{"compound": "LaMo2B2N", "space_group": "I4/mmm", "method": "r²SCAN-L", "volume [Å³ per atom]": 13.7}
{"compound": "Cd2MgS2Te", "space_group": "I-4m2", "method": "PBEsol", "volume [Å³ per atom]": 26.8}
{"compound": "AgScO2", "space_group": "P63/mmc", "method": "HSE06", "volume [Å³ per atom]": 13.9}
{"compound": "FrCs2I3F6", "space_group": "C2/m", "method": "r²SCAN", "volume [Å³ per atom]": 27.7}
{"compound": "HfSn2", "space_group": "Cmcm", "method": "TM", "volume [Å³ per atom]": 21.9}
{"compound": "ordered Cd0.5Hg0.5Te", "space_group": "I-42d", "method": "Stillinger-Weber (force field)", "volume [Å³ per atom]": 33.8}
{"compound": "TaNbSiGe", "space_group": "Pmm2", "method": "HSE06", "volume [Å³ per atom]": 16.3}
{"compound": "YRh2Ga2C", "space_group": "Fmmm", "method": "OFR2", "volume [Å³ per atom]": 16.5}
{"compound": "CdZn3Se3Te", "space_group": "Pmm2", "system": "-1.2% uniaxial strain along [010]", "method": "PET-OMat-S (machine-learned potential)", "volume [Å³ per atom]": 26.5}
{"compound": "MgNi2B2", "space_group": "I4/mmm", "method": "r²SCAN", "volume [Å³ per atom]": 9.8}
{"compound": "In2Ga2PAs3", "space_group": "R3m", "method": "r²SCAN", "volume [Å³ per atom]": 24.9}
{"compound": "lithium niobate-type ZnGeO3", "method": "rigid-ion Morse (force field)", "volume [Å³ per atom]": 9.4}
{"compound": "Fr2SbIBr4", "space_group": "I4mm", "method": "HSE06", "volume [Å³ per atom]": 46.5}
{"compound": "HfNbCu2Si4", "space_group": "P4mm", "method": "r²SCAN", "volume [Å³ per atom]": 14.5}
{"compound": "CoIr3Sb4Te4", "space_group": "R3", "system": "+1.2% biaxial strain in the (0001) plane", "method": "PET-OMat-S (machine-learned potential)", "volume [Å³ per atom]": 22.5}
{"compound": "Mg2GeO4", "space_group": "I-42m", "experiment": "Mg2GeO4 (Fd-3m): volume 10.01 Å³/atom (diffraction)", "method": "r²SCAN", "volume [Å³ per atom]": 13.3}
{"compound": "ordered Ta0.5Nb0.5Mn", "space_group": "P4/mmm", "method": "r²SCAN", "volume [Å³ per atom]": 14.2}
{"compound": "MoPd6Al", "space_group": "P4/mmm", "method": "PBEsol", "volume [Å³ per atom]": 14.4}
{"compound": "ordered Sc0.75Al0.25N", "space_group": "Pm-3m", "method": "rSCAN", "volume [Å³ per atom]": 10.7}
{"compound": "CsPN2", "space_group": "Fd-3m", "method": "PET-OMat-S (machine-learned potential)", "volume [Å³ per atom]": 14.2}
{"compound": "HfZrTi2Si4", "space_group": "Pm", "method": "HISS+SOC", "volume [Å³ per atom]": 15.7}
{"compound": "AgInGa2", "space_group": "Pmm2", "method": "r²SCAN", "volume [Å³ per atom]": 19.4}
{"compound": "LaPbSbO6", "space_group": "P312", "method": "r²SCAN", "volume [Å³ per atom]": 14.9}
{"compound": "BaLaPd2P2", "space_group": "P-3m1", "system": "at 6 GPa", "method": "r²SCAN+SOC", "volume [Å³ per atom]": 21.4}
{"compound": "Pt5Pd", "space_group": "P4/mmm", "method": "PBEsol", "volume [Å³ per atom]": 14.9}
{"compound": "ScBrI2", "space_group": "C2/m", "method": "LDA", "volume [Å³ per atom]": 32.7}
{"compound": "InAl2B2N5", "space_group": "Imm2", "system": "+3% uniaxial strain along [001]", "method": "HSE06", "volume [Å³ per atom]": 9.2}
{"compound": "YPd2P2", "space_group": "P4/mmm", "method": "HSE06", "volume [Å³ per atom]": 16.5}
{"compound": "CuAgN2C2O2", "space_group": "C2/m", "method": "rVV10", "volume [Å³ per atom]": 14.8}
{"compound": "Hf2Ge2SeS", "space_group": "P4mm", "method": "r²SCAN", "volume [Å³ per atom]": 18.1}
{"compound": "SrCu2Ga", "space_group": "C2/m", "experiment": "SrCu2Ga (R-3m): volume 20.96 Å³/atom (diffraction)", "method": "r²SCAN", "volume [Å³ per atom]": 20.7}
{"compound": "Mg2GeSiN4", "space_group": "I-4", "method": "r²SCAN", "volume [Å³ per atom]": 11.1}